PtRb2O2 [Immm, no. 71] | DD-RSH-CAM | calculated band gap 4.79 eV
MgTe [R3m] | r²SCAN | calculated band gap 3.13 eV; vs observed: MgTe (phase not stated): band gap = 3.49 eV
Ta2W3C5 [Amm2] | HSE06 | calculated band gap 0.00 eV
CaCs2Te2 [Ibam, no. 72] | HSE06 | calculated band gap 2.93 eV
Ga3BP4 [Pmm2, no. 25] | GW (G0W0 from PBE) | calculated band gap 1.56 eV
Ru2LaSiP [I4mm, no. 107] | r²SCAN | calculated band gap 0.00 eV
PbSnS2 [P-3m1, no. 164] | HSE06 | calculated band gap 0.00 eV; vs observed: PbSnS2 (Pnma): optical gap = 1.05 eV
AuRbS2 [Pmmm, no. 47] | PBEsol | calculated band gap 0.34 eV
K3F2Br [Immm, no. 71], uniaxial [100] strain of +4.5%, laterally clamped | DD-r²SCANH | calculated band gap 8.35 eV
Al3InP4 [P-4m2, no. 115], at 1 GPa | GW (G0W0 from HSE06) | calculated band gap 2.51 eV
InCa3O [Pm-3m, no. 221] | v2-sregTM | calculated band gap 0.00 eV
Ca4NPTe [Cmcm, no. 63], in the unit cell of Ca4NAsTe | HSE06 | calculated band gap 1.58 eV
MgZnIn4O8 [F-43m], -0.75% uniaxial strain along [111] | PBEsol | calculated band gap 1.56 eV
CaF2-type CrO2 | LDA+U | calculated band gap 0.33 eV
Ga2SeTe2 [Cc, no. 9] | HSE06 | calculated band gap 2.02 eV; vs observed: Ga2SeTe2 (defect zincblende with ordered vacancy planes, F-43m): band gap = 1.22 eV (optical transmission and reflectance)
Nb2CSe2 [R-3m, no. 166] | SCAN+rVV10 | calculated band gap 0.00 eV
CuYSe2 [C2/m, no. 12] | DD-r²SCANH | calculated band gap 2.10 eV
CsRbOsO2F4 [Cm], +1.5% biaxial strain in the (001) plane | B1WC | calculated band gap 2.94 eV
SnGeSiO6 [P312, no. 149] | HSE06 | calculated band gap 4.30 eV
CdMgO2 [R3m, no. 160], at 8 GPa | HSE06 | calculated band gap 2.24 eV
Hf2SnS5Se [P3m1] | r²SCAN+D3(BJ) | calculated band gap 0.84 eV
TiCaO3 [Imma, no. 74], in the unit cell of CaSnO3 | r²SCAN | calculated band gap 2.33 eV; vs observed: unstrained TiCaO3 (Pnma): band gap = 3.5 eV (powder)
Cr3VB2 [Fmm2, no. 42], uniaxial [001] strain of +1.6%, laterally clamped | PBEsol | calculated band gap 0.00 eV
MgCdZn2S4 [P-42m] | LDA | calculated band gap 1.83 eV